Computed values

Ca2SnO4 (space group Pbam), Rh substituting for Sn, 1 in 4
functional: PBEsol+SOC
cell spin magnetic moment: 0.978 Bohr magnetons
max. atomic spin moment ms: 0.604 Bohr magnetons
maximum absolute local orbital moment: 0.060 Bohr magnetons

potassium vanadium bromide K2VBr6 (space group Fm-3m, No. 225), (111) surface, 17.6 Å thin film
functional: r2SCAN+D3(BJ)-ATM
remark: doubtful: the run may have ended in a false, metastable or unconverged electronic or spin state
E_vac − EF: 5.98 eV

lithium rhodium hydride Li3RhH4 (space group Cmcm, No. 63), cobalt substituting for rhodium (Co_Rh), 1-in-8 replacement
functional: DFT (r2SCAN)
calculated energy gap between occupied and unoccupied states: 0.074 eV

sigma-Ni2P2O7 (space group P21/c), neutral Ni vacancy, 44-atom cell, from the pure elements
functional: DFT (PBEsol)
remark: not the ground state
formation enthalpy: 2.29 eV

AlTi2C MAX phase, fluorine substituting for carbon (F_C), 1-in-8 replacement
functional: PET-MAD-S 1.6 (machine-learned potential)
ΔE_sub: -1.22 eV

AlGeTe3 (space group Cmc21)
functional: rev-vdW-DF2
V/N: 30.4 Å^3/atom

Mn3Fe3Co5Si5 (space group R3m)
functional: DFT (r2SCAN)
enthalpy of formation: -0.37 eV atom⁻¹

Ba-Sr-Ca compound Ba3Sr3Ca (space group P63/m, No. 176)
functional: PET-OMat-S (machine-learned potential)
compression modulus: 10 GPa

Ti2NbRu6Al3 (space group C2/m), neutral Al-on-Ti antisite, 24-atom cell, from the pure elements
functional: DFT (r2SCAN)
formation enthalpy: 0.52 eV

Y-Ti-Ir-Al compound YTiIr2Al (space group I-4m2, No. 119)
functional: DFT (PBEsol)
calculated energy gap: 0.00 eV

HCdOF, (010) thin film, thickness t ≈ 11 Å (ordered-cell indices)
functional: DFT (PBEsol)
IP: 6.87 eV

GeSb2Te4 (space group Pbam, No. 55), nanosheet, number of layers: 1
functional: DFT (r2SCAN)
IP: 4.30 eV

alpha-V2Cu3O8
functional: DFT-LDA
remark: doubtful
calculated largest energy gap near the Fermi level: 0.539 eV
expt.: band gap 2.18 eV (powder, diffuse reflectance)

La8AgSn2 (space group C2/m)
functional: BEEF-vdW
N(E) within ~0.4 eV of EF: 1.342 states/eV per atom

Zr-Ru-Fe compound Zr5RuFe4 (space group P4/mmm, No. 123), (110) surface, 8.9 Å thin film
functional: hybrid DFT (HSE06)
N(E) within ~0.2 eV of EF: 0.430 states/eV per atom
spin polarization P close to the Fermi level: -6.80 %
max. atomic spin moment ms: 2.725 Bohr magnetons

CuBaK2N6O12 (space group Fmmm, No. 69), neutral oxygen vacancy (V_O) (site 3 of 3), 44-atom supercell
functional: r2SCANh
calculated largest energy gap near the Fermi level: 1.662 eV
calculated energy gap between occupied and unoccupied states: 1.662 eV
cell spin magnetic moment: 0.000 Bohr magnetons
max. atomic spin moment ms: 0.624 Bohr magnetons

Ta-W-Mo compound TaW2Mo (space group Imm2, No. 44), (010) surface, 4.5 Å thin film
functional: optB86b-vdW
N(E) within ~0.2 eV of EF: 1.249 states/eV per atom

epsilon-InSe, zinc substituting for indium (Zn_In) (site 2 of 2), 1-in-16 replacement
functional: HSE06+D3(BJ)
remark: doubtful
cell spin magnetic moment: 0.500 Bohr magnetons
max. atomic spin moment ms: 0.070 Bohr magnetons

sodium ruthenium bismuth oxide NaRuBi2O6 (space group R3, No. 146), neutral sodium self-interstitial (Na_i), 30-atom host supercell, chemical potentials taken from the elemental phases
functional: hybrid DFT (HSE06)
remark: doubtful: it includes the strain energy of another functional's geometry
formation enthalpy: -0.68 eV

Ta-Re compound Ta2Re5 (space group C2/m, No. 12)
functional: vdW-DF-cx
remark: doubtful: it includes the strain energy of another functional's geometry
enthalpy of formation: -0.06 eV atom⁻¹

La-Ag-Ga compound La2AgGa10 (space group C2/m, No. 12), neutral gallium vacancy (V_Ga) (site 3 of 4), 26-atom supercell
functional: r2SCAN+SOC
N(E) within ~0.4 eV of EF: 0.315 states/eV per atom

Al6Cd4O12Te (space group I-43m, No. 217), lead substituting for aluminum (Pb_Al), 1-in-12 replacement
functional: DFT (r2SCAN)
lattice constant a: 9.064 Å
⟨d⟩ from the doped site to its 4 NNs: 2.160 Å
change in cell volume per atom: 2.932 %

indium gallium aluminum antimonide InGaAl3Sb5 (space group Imm2, No. 44), neutral indium-on-aluminum antisite defect (In_Al) (site 3 of 3), 50-atom host supercell, chemical potentials taken from the elemental phases
functional: DFT (PBEsol)
formation enthalpy: 0.13 eV

La2AsSb (space group P63/mmc, No. 194)
functional: MACE-MPA-0 (machine-learned potential)
V/N: 33.0 Å^3/atom

calcium carbide CaC12 (space group P6/mmm, No. 191)
functional: DFT (r2SCAN)
N(E) within ~0.4 eV of EF: 0.177 states/eV per atom

Tl2Te3 (space group C2/c), (010) surface, 9.7 Å film
functional: SG4
calculated energy gap: 0.73 eV
expt.: bulk Tl2Te3 (C2/c): band gap 0.7 eV

strontium calcium rhodium germanide SrCaRh2Ge2 (space group P4mm, No. 99), lead substituting for germanium (Pb_Ge) (site 2 of 2), doped with 25% lead
functional: vdW-DF3-opt1
N(E) within ~0.4 eV of EF: 0.607 states/eV per atom

L12 Pd3Mn(111) slab, 6.7 Å thin film
functional: DFT (r2SCAN)
E_vac − EF: 4.87 eV

Pt-Cu compound Pt3Cu (space group C2/m, No. 12), neutral platinum vacancy (V_Pt) (next to 12 Pt), in the platinum-rich limit, using a cell of 36 atoms
functional: r2SCAN+D3(BJ)
formation enthalpy: 0.98 eV

Y-Pd-Ag compound Y3PdAg2 (space group P4/mmm, No. 123), (110) surface, 5.0 Å thin film
functional: HSEsol
E_vac − EF: 3.12 eV

Au-Cu-Ag-In compound AuCu4Ag2In2 (space group C2/m, No. 12)
functional: hybrid DFT (HSE06)
enthalpy of formation: -0.05 eV atom⁻¹

La-Au-Ag-Ga compound La4AuAg2Ga (space group R-3m, No. 166), (10-10) surface, 4.6 Å thin film
functional: SG4
remark: doubtful: it includes the strain energy of another functional's geometry
surface energy σ: 1.00 J m-2